Computed values

Formula  Space group  Case  measured  Functional  Remark  Result
Bi$_2$Se$_2$Te  No. 160  (0001) biaxial strain, ε = +2%  unstrained Bi2Se2Te (alloy, R-3m): band gap 0.25 eV (ARPES at 10-80 K)  evGW0@r2SCAN  -  computed band gap 0.62 eV
ZrAgGe  No. 129  -  -  LDA  -  reflectance at 589 nm 50.08 %; refractive index at 589 nm 3.708; extinction coefficient at 589 nm 2.747; refractive index at 193 nm 1.460; extinction coefficient at 193 nm 2.293
Rb$_2$NaBi  No. 194  -  -  B3LYP  -  computed smallest direct gap 0.776 eV
C$_{12}$H$_{36}$Cl$_{12}$O$_6$S$_6$Tc$_3$  No. 2  pressurized to 3 GPa  -  LDA  -  largest spin moment on one atom 2.118 μB
NbRu$_2$RhAl$_2$  No. 99  -  -  PBEsol  -  volume 14.0 Å³/atom
lead nickel tungstate  No. 12  -  -  HSE06  -  net magnetic moment 0.20 μB/atom
zinc telluride  No. 186  -  ZnTe (F-43m): density 5.7 g/cm³ (300 K)  r²SCAN  -  lattice constant a 4.315 Å; lattice constant c 14.16 Å; density 5.612 g/cm³; mean distance to the nearest neighbour 2.644 Å; shortest distance from Te to its first shell of neighbours 2.642 Å; longest distance from Te to its first shell of neighbours 2.654 Å
Co$_3$PtCu  No. 160  pressurized to 5 GPa  -  PBEsol  -  net magnetic moment 1.05 μB/atom
ScIr$_2$Hf  No. 225  -  -  optB88-vdW  -  volume 17.2 Å³/atom
ordered SnZnSe$_{0.5}$Te$_{1.5}$  No. 139  -  -  PET-OMAD-S (machine-learned potential)  -  shear modulus (Hill average) 23.86 GPa; Young's modulus (Hill average) 62.42 GPa; elastic constant C11 108.6 GPa; elastic constant C12 31.63 GPa; elastic constant C13 28.23 GPa; elastic constant C33 95.97 GPa
InAlTe2  Cm  +3% uniaxial strain along [100]  -  GAM  doubtful: it relaxed to a cell whose proportions differ from the given one's by over 8%  computed band gap 1.26 eV
TiRhCoGa  No. 216  -  -  HSE06  not the ground state  elastic constant C44 120.2 GPa; largest spin moment on one atom 1.631 μB; Poisson's ratio (Hill average) 0.284; longitudinal speed of sound in a polycrystal 5.920 km/s; transverse speed of sound in a polycrystal 3.251 km/s; elastic Debye temperature 453.0 K
tetragonal bismuth ferrite  -  uniaxial strain ∥ [110]: -1.2%  BiFeO3 (R3c): ordered moment 3.9 μB (for Fe, give or take 0.2, including the spin that spreads onto neighbouring oxygen, at 5 K, by inelastic neutron scattering, on a single crystal)  PBEsol+U  -  largest spin moment on one atom 3.985 μB
RuCuAl$_4$  No. 12  -  -  HSE06  -  computed band gap 0.00 eV
AuAgNi$_2$In  No. 160  -  -  MACE-MPA-0 (machine-learned potential)  -  lowest optical phonon at the zone centre (negative if imaginary) 49.18 cm⁻¹
ordered Sn$_{0.75}$Ge$_{0.25}$Te  No. 65  -  -  GAM  -  volume 34.7 Å³/atom
FeBi$_2$F$_8$  No. 12  (001) biaxial strain, ε = +1%  -  r²SCAN  -  net magnetic moment 0.36 μB/atom
LaYScAlO$_6$  No. 146  +1.6% biaxial (0001) strain at constant perpendicular cell length  -  LDA  -  computed band gap 4.23 eV
ordered SrAgP$_{0.5}$Sb$_{0.5}$  No. 187  -  -  PBEsol  -  volume 25.1 Å³/atom
AgCr$_4$MnSe$_8$  No. 216  -  -  PBEsol  -  volume 20.6 Å³/atom
LaPdSi$_2$  No. 63  +2.25% biaxial (001) strain at constant perpendicular cell length  -  HISS+SOC  -  computed band gap 0.00 eV
CsRbMnCl4Br2  I-4m2  -  -  PBEsol+U  -  computed band gap 0.31 eV
ordered Ta$_{0.5}$Nb$_{0.5}$S$_2$  No. 10  -  -  LDA  -  computed band gap 0.00 eV
NaMg$_2$AlSeS$_3$  No. 8  (010) biaxial strain, ε = +2%  -  LDA  -  computed band gap 2.69 eV
BaZrPd$_2$Sb$_2$  No. 164  -  -  LDA  -  density of states within about 0.2 eV of the Fermi level 0.479 states/eV per atom
spinel-type lithium molybdate  -  -  -  LDA  -  mean electron effective mass 2.17 m_e
MgScPdNi  No. 216  -  -  r2SCAN-L  -  density of states within about 0.2 eV of the Fermi level 0.650 states/eV per atom; mean Fermi velocity 5.363 10⁵ m/s
BaCeAuTe$_3$  No. 63  -  -  HSE06  -  net magnetic moment 0.17 μB/atom
ordered NbVSi$_2$As$_{1.5}$P$_{0.5}$  No. 107  -  -  r²SCAN  -  bulk modulus 162 GPa
CsGeO  No. 139  -  -  r²SCAN  -  formation energy -0.90 eV/atom
C$_2$H$_4$Sb$_4$  No. 9  pressurized to 1.5 GPa  -  optB88-vdW  -  computed smallest direct gap 0.660 eV
La4RhLi3  Pmm2  on the lattice of La4RhCu3  -  HSEsol  -  computed band gap 0.00 eV